GaAlAsSb in Pmm2
functional: DFT-LDA
cell volume per atom: 25 Å3/atom

TaPd₃ in Pm3̄m, cubic
functional: r2SCAN meta-GGA
cell volume per atom: 15 Å3/atom
observed: TaPd3 (I4/mmm): volume 15.01 Å³/atom (diffraction)

NaInCl₄ in R3̄m, rhombohedral, 1.5 GPa
functional: PET-MAD-S 1.6 (machine-learned potential)
cell volume per atom: 23 Å3/atom

CdHfSi₂O₇ in C2, monoclinic, under biaxial strain of -0.8% in the (100) plane
functional: PET-OMat-S (machine-learned potential)
cell volume per atom: 12 Å3/atom

Y2Sc3InN6 in Cm
functional: DFT (PBE)
cell volume per atom: 13 Å3/atom

ordered GaP₀.₇₅As₀.₂₅ in R3m, rhombohedral
functional: DFT (PBEsol)
cell volume per atom: 21 Å3/atom

AlBNP in P6̄m2, hexagonal
functional: r2SCAN+rVV10
cell volume per atom: 16 Å3/atom

HfSnSe₂Te₂ in P3m1, trigonal
functional: rVV10
cell volume per atom: 30 Å3/atom

Zn₃SeTe₂ in P3m1, trigonal
functional: Stillinger-Weber (force field)
cell volume per atom: 26 Å3/atom

ZnTaN₂ in P6̄m2, hexagonal
functional: DFT (PBE)
cell volume per atom: 11 Å3/atom

Ca₆SnO₈ in Fm3̄m, cubic
functional: SevenNet-0 (machine-learned potential)
cell volume per atom: 15 Å3/atom

CsK3Cl4 in R-3m, -1.6% uniaxial strain along [11-20]
functional: SevenNet-l3i5+D3(BJ) (machine-learned potential)
cell volume per atom: 33 Å3/atom